DFT results

A substitutional Br impurity at the Cl site (Br_{Cl}) (next to 2 Ti) in a sheet of ZnTiO2Cl2 (substitution level 1/8) was studied in SCAN (remark: doubtful: it includes the strain energy of another functional's geometry), where its substitution energy E_sub equals 0.41 eV.

Cd4Se3S (space group P-43m) was studied in revPBE+D3(BJ), where its maximum zone-centre vibrational frequency of the computational cell equals 263.2 cm^-1 and its alloy formation enthalpy from the F-43m parent compounds CdSe and CdS equals 3.544 meV/atom.

a wurtzite CdSe(10-10) slab (slab thickness = 7.6 Å) was studied in PBE+D3(BJ), where its computed min. direct gap equals 1.423 eV. Measurements on bulk CdSe (α, P63mc) find a band gap of 1.74 eV (298 K).

a Si2GeSn(11-20) slab (space group R3m) (hydrogen-terminated film, 4.1 Å thick) was studied in DFT-HSE06, where its valence band maximum below the vacuum level equals 5.42 eV.

CdMgTe2 (space group I-42d) was studied in PET-MAD-S 1.6+D3(BJ) (machine-learned potential), where its volume per atom equals 33.7 Å^3/atom.

Within DFT-PBEsol, a GeSi3(110) slab (space group Cmcm) (hydrogen-terminated film, 19.0 Å thick) is found to have a valence band maximum below the vacuum level of 4.57 eV.

Within Stillinger-Weber (force field), Cd2ZnSeTe2 (space group Imm2) is found to have a Hill-averaged shear modulus GH of 23.46 GPa, an E_VRH of 60.95 GPa, a polycrystalline Poisson's ratio ν (Hill average) of 0.299, a polycrystalline longitudinal sound velocity of 3.766 km s⁻¹, a S-wave velocity of the polycrystalline material of 2.015 km s⁻¹ and an elastic Debye temperature θD of 215.9 K.

Within DFT-PBE, the (11-20) surface of TaNbCN (space group R3m) (9.5 Å film) is found to have a density of states within about 0.2 eV of the Fermi energy of 0.463 states/eV per atom.

Within DFT-PBE, a (11-20) film of AuCd (about 8 Å thick, with Tl for the outermost Cd) (remark: doubtful) is found to have a density of states within about 0.2 eV of the Fermi energy of 0.441 states/eV per atom.

A substitutional Co impurity at the Ni site (Co_{Ni}) in FeNi4 (space group C2/m) (substitution level 1/24) was studied in DFT-r2SCAN (remark: doubtful: it includes the strain energy of another functional's geometry), where its substitution energy E_sub equals 0.01 eV.

A neutral missing Ru atom (v_{Ru}) in RuFeS4 (space group P2/m) ((010) biaxial strain ε = +1.5% (indexed on the ordered crystal's axes), 24 atoms per cell, elemental reference states) was studied in DFT-PBE (remark: doubtful: it includes the strain energy of another functional's geometry), where its formation energy equals 2.51 eV.

Within DFT-PBE, a Zr2IrAuSn2(11-20) slab (space group R3m) (slab thickness = 6.8 Å) (remark: doubtful: it includes the strain energy of another functional's geometry) is found to have a surface energy γ of 1.60 J/m^2.

an alpha-GeTe(11-20) slab (slab thickness = 10.4 Å) was studied in HSE06@PBE, where its computed min. direct gap equals 1.188 eV.

Zn substituting for Al (site 3 of 4) in AgAl (space group P3m1) (6.25% Zn) was studied in DFT-PBEsol, where its density of states within about 0.4 eV of the Fermi energy equals 0.315 states/eV per atom.

Within HSE06@PBE, Si2GeN4 (space group P21/m) is found to have a computed min. direct gap of 5.370 eV.

a HfZrN2(11-20) slab (space group P-6m2) (slab thickness = 6.3 Å) was studied in DFT-PBEsol (remark: doubtful: it includes the strain energy of another functional's geometry), where its surface energy γ equals 2.75 J/m^2.

Within RPBE, a neutral Cu interstitial defect (Cu_{i}) in Ba2ZrSnO6 (space group I4/m) (30-atom supercell) (remark: doubtful) is found to have a cell spin magnetic moment of 0.108 μB and a maximum spin magnetic moment on a single atom of 0.022 μB.

a SrPbF4(11-20) slab (space group R-3m) (slab thickness = 8.4 Å) was studied in HSE06@PBE, where its valence band maximum below the vacuum level equals 7.48 eV.

Within DFT-r2SCAN, Sc3LaN (space group Pm-3m) is found to have a density of states within about 0.4 eV of the Fermi energy of 1.056 states/eV per atom.

A neutral missing Na atom (v_{Na}) in ilmenite NaNbO3 (40-atom supercell) was studied in DFT-PBEsol, where its mean outward NN displacement Δr around the defect equals 0.065 Å and its displacement d_max of the most displaced host atom equals 0.161 Å.

In2PSb (space group R3m) was studied in PET-OMAD-S (machine-learned potential), where its volume per atom equals 29.8 Å^3/atom.

Within PBE+D3(BJ), the (10-10) surface of CuAl3 (space group P-3m1) (9.6 Å film) (remark: doubtful: it includes the strain energy of another functional's geometry) is found to have a surface energy γ of 1.10 J/m^2.

A substitutional P impurity at the N site (P_{N}) (site 4 of 4) in HfZr4CN4 (space group R3m) (8.33% P-doped) was studied in WC, where its density of states within about 0.4 eV of the Fermi energy equals 0.296 states/eV per atom.

MnCoNi6 (space group P4/mmm) was studied in DFT-PBEsol, where its formation energy per atom equals -0.03 eV per atom.

CsCl-type NiAl was studied in DFT-r2SCAN, where its formation energy per atom equals -0.68 eV per atom. When it is measured, the formation enthalpy is -118 kJ/mol, or -0.611 eV/atom (β′, 298 K).

Co2NiSi6 (space group I4/mmm) was studied in DFT-PBEsol, where its density of states within about 0.2 eV of the Fermi energy equals 0.230 states/eV per atom.

The (100) surface of NiZrP2 (space group P4/nmm) (5.4 Å film) was studied in DFT-PBE, where its electron work function equals 4.34 eV.

Within DFT-PBEsol, the (10-10) surface of MgAl (space group R-3m) (3.5 Å film) is found to have a surface energy γ of 0.93 J/m^2.

a MoFeAl(100) slab (space group I4mm) (slab thickness = 5.7 Å) was studied in DFT-PBEsol (remark: doubtful), where its density of states within about 0.2 eV of the Fermi energy equals 1.123 states/eV per atom.

Neutral Te on the Pb site (Te_{Pb}) (next to 2 Se and 4 Te) in Sn2Pb3Se4Te (space group I4mm) (30-atom cell, μi = μi(pure element)) was studied in DFT (LDA), where its formation energy equals 1.54 eV.

stishovite (SiO2) (space group P42/mnm) was studied in r²SCAN+D4, where its computed band gap Eg equals 6.48 eV. Experiment gives SiO2 (P42/mnm) an optical gap of 8.75 eV (single crystal, 290 K, optical absorption threshold).

Mg2SO (space group P4/mmm) (biaxially strained by +0.5% in the (001) plane) was studied in PBE+D3(BJ), where its computed largest Eg near the Fermi energy equals 2.974 eV and its computed electronic gap between occupied and empty levels equals 2.974 eV.